Simulation summary

Within LDA, 2H delafossite CuO2Y is found to have a Voigt–Reuss–Hill shear modulus of 35.51 GPa, a Young's modulus (Voigt–Reuss–Hill average) of 98.17 GPa, a C11 of 204.1 GPa, a C12 of 76.25 GPa and a C13 of 105.1 GPa.
Within mBJ, CNNaO (R3m, rhombohedral) (biaxially strained by +0.5% in the (0001) plane) is found to have a calculated smallest valence-to-conduction band gap at the same k-point of 7.679 eV.
beta-Li3N (under uniaxial strain of -3% in the [1-100] direction) was studied in PBEsol, where its bulk modulus B0 equals 73 GPa.
In4P3As (P-43m) (on the lattice of In4P3Sb) was studied in PBE0, where its calculated smallest valence-to-conduction band gap at the same k-point equals 1.333 eV.
Within PBEsol, LuCd (Pm-3m) (on the lattice of LuZn) is found to have a mean NN distance of 2.974 angstrom and an avg. NN distance at the Cd site (8 neighbors) of 2.974 angstrom.
Within PET-MAD-S 1.6 (machine-learned potential), C2VW (Pmm2, orthorhombic) (remark: without LO-TO splitting) is found to have a highest Γ-point phonon frequency of 618 cm^-1.
B6Sc2Zr (R-3m, rhombohedral) was studied in PBEsol, where its average DOS within approximately ±0.4 eV of the Fermi level equals 0.255 states/eV per atom, its Voigt–Reuss–Hill shear modulus equals 220.2 GPa, its Young's modulus (Voigt–Reuss–Hill average) equals 493.7 GPa, its highest Gamma-point phonon wavenumber of the calculated cell equals 813.1 cm^-1, its ZrB2–ScB2 mixing energy (P6/mmm endmembers as reference) equals -0.195 meV/atom and its isotropic Poisson ratio (VRH) equals 0.121.
Within SevenNet-l3i5 (machine-learned potential), CTaW (R3m, rhombohedral) is found to have a lowest zone-centre optic mode frequency (negative when imaginary) of 106.0 cm^-1.
Experimentally, unstrained OSr (Fm-3m) has an electron mass of 0.77 m_e (polaron, Hall mobility). NaCl-type OSr (biaxially strained by -0.5% in the (111) plane) was studied in PBEsol+D3, where its effective mass of electrons equals 0.48 m0.
Within PBEsol, CuAu-ordered AlGaN2 is found to have an average volume per atom of 10.9 A^3/atom.
In experiments on KLiTe (P4/nmm) at ambient pressure, a = 4.839 Å (Guinier X-ray powder diffraction). KLiTe (P4/nmm, tetragonal) (under 2 GPa) was studied in PBEsol, where its cell length a equals 4.653 angstrom, its lattice parameter c equals 7.408 angstrom, its D_calc equals 3.595 g/cm^3, its mean NN distance equals 2.980 angstrom, its distance from potassium to the closest atom in its first coordination shell equals 3.408 angstrom and its distance from potassium to the furthest atom in its first coordination sphere equals 3.437 angstrom.
Measurements on unstrained Cu2O (Pn-3m) find a hole mass of 0.7 m_e. Within PBEsol, cuprite Cu2O (biaxially strained by -0.5% in the (001) plane) is found to have a hole effective mass (harmonic mean over directions) of 0.345 m0, an elastic strain energy of 0.121 meV/atom and an average of the two in-plane principal stresses (tension taken as positive) of -0.198 GPa.
RuTaTiW (F-43m, cubic) was studied in r2SCAN, where its C44 equals 65.92 GPa, its isotropically averaged Drude plasma energy equals 5.303 eV, its orientation-averaged ρλ product equals 11.74 10⁻¹⁶ Ω m², its isotropic Poisson ratio (VRH) equals 0.355, its longitudinal sound speed in the polycrystalline material equals 5.034 km s⁻¹ and its transverse wave speed cT in a polycrystalline solid equals 2.387 km s⁻¹.
Ga2InN3 (I-4m2, tetragonal) was studied in PET-OMAD-S (machine-learned potential), where its average volume per atom equals 12.7 A^3/atom.
AlBNP (P3m1, trigonal) (under uniaxial strain of -1% in the [11-20] direction) was studied in PBEsol, where its hole effective mass (harmonic mean over directions) equals 0.392 m0, its Voigt–Reuss–Hill shear modulus equals 115.9 GPa, its Young's modulus (Voigt–Reuss–Hill average) equals 284.8 GPa, its elastic strain energy equals 1.258 meV/atom and its σ_uniaxial (tensile > 0) equals -3.512 GPa.
Within PET-OMAD-S (machine-learned potential), HgSSe2Zn2 (I-4m2, tetragonal) is found to have a C44 of 32.51 GPa, an isotropic Poisson ratio (VRH) of 0.333, a longitudinal sound speed in the polycrystalline material of 3.879 km s⁻¹, a transverse wave speed cT in a polycrystalline solid of 1.943 km s⁻¹ and an elastic-constant Debye temperature TD of 227.6 K.
In the lab, InSb (F-43m) shows a volume of 33.98 Å³/atom (diffraction). wurtzite InSb (P63mc) was studied in PET-OMAD-S (machine-learned potential), where its average volume per atom equals 34.6 A^3/atom.
Within mBJ, T2-Al2C2Mg (under uniaxial strain of +1% in the [11-20] direction) is found to have an effective mass of electrons of 0.40 m0.
As measured, B2V (P6/mmm) has a density of 5.1 g/cm³ (hexagonal, theoretical density) and a = 3, c = 3.1 Å (hexagonal). Within PBEsol, hexagonal B2V is found to have a D_calc of 5.242 g/cm^3, a mean NN distance of 1.907 angstrom, a cell length a of 2.981 angstrom, a lattice parameter c of 2.986 angstrom and an avg. NN distance at the V site (12 neighbors) of 2.279 angstrom.
Ga3Ge2H3SiSr3 (R3, rhombohedral) was studied in PBEsol (remark: doubtful), where its one-third of the trace of the high-frequency dielectric tensor equals 16.31 and its direction-averaged n(0) equals 4.039.
AlAsInP (Pmm2, orthorhombic) was studied in r2SCAN+D4, where its calculated smallest valence-to-conduction band gap at the same k-point equals 1.632 eV.
As measured, CuAl (C2/m) has a volume of 14.03 Å³/atom (diffraction). Within r2SCAN, CuAl (P-6m2) is found to have an average volume per atom of 13.2 A^3/atom.
Within PBEsol, Ca3Pb (Pm-3m, cubic) is found to have a bulk modulus B0 of 29 GPa.
Within PBEsol, Ag3Rh (Pm-3m, cubic) is found to have an average DOS within approximately ±0.4 eV of the Fermi level of 0.735 states/eV per atom, a highest Gamma-point phonon wavenumber of the calculated cell of 201.8 cm^-1 and an enthalpy of mixing ΔH_mix with respect to pure Fm-3m rhodium and Fm-3m silver of 237.7 meV/atom.
As measured, La2O3 (Ia-3) has a volume of 18.62 Å³/atom (diffraction). hexagonal La2O3 was studied in LAK, where its average volume per atom equals 17.0 A^3/atom.
Within PBEsol, Al3BN2P2 (P-4m2, tetragonal) (remark: without LO-TO splitting) is found to have a highest Γ-point phonon frequency of 718 cm^-1.
In experiments on Sn (I41/amd) at ambient pressure, the volume is 27.06 Å³/atom (298 K, diffraction). white tin (Sn) (under 3 GPa) was studied in LDA+SOC, where its average volume per atom equals 25.2 A^3/atom.
In the lab, PbSe (Fm-3m) shows a Poisson's ratio of 0.291 (isotropic average of measured elastic constants), a longitudinal speed of sound of 3200 m/s (300 K, ultrasonic pulse-echo), a transverse speed of sound of 1750 m/s (300 K, ultrasonic pulse-echo) and a Debye temperature of 138 K (cubic, single crystal). rocksalt PbSe (Fm-3m, cubic) was studied in PET-OMAD-S (machine-learned potential), where its isotropic Poisson ratio (VRH) equals 0.303, its longitudinal sound speed in the polycrystalline material equals 3.027 km s⁻¹, its transverse wave speed cT in a polycrystalline solid equals 1.609 km s⁻¹ and its elastic-constant Debye temperature TD equals 175.4 K.
Within PBEsol, AsGaIn2P2 (I-4m2, tetragonal) is found to have an E_form of -0.23 eV atom⁻¹.
Within PBEsol, cristobalite-type AsBO4 (biaxially strained by +1% in the (001) plane) is found to have a C33 of 100.1 GPa, a C44 of 47.46 GPa, an elastic strain energy of 0.364 meV/atom, an average of the two in-plane principal stresses (tension taken as positive) of 0.651 GPa, an isotropic Poisson ratio (VRH) of 0.182 and a longitudinal sound speed in the polycrystalline material of 5.447 km s⁻¹.
Experiment gives CaCuO2 (P4/mmm) at ambient pressure a band gap of 1.5 eV. Within PBE, infinite-layer CaCuO2 (under 5 GPa) is found to have a calculated energy band gap of 0.00 eV.
In the lab, AlP (F-43m) shows a thermal conductivity of 0.9 W/(cm K), or 90 W/(m K) (300 K). zinc-blende AlP (F-43m) was studied in PET-OMat-S (machine-learned potential), where its directionally averaged lattice thermal conductivity κL at 300 K equals 91.40 W m-1 K-1 and its average lattice thermal conductivity of the isotopically pure crystal at 300 K equals 91.40 W m-1 K-1.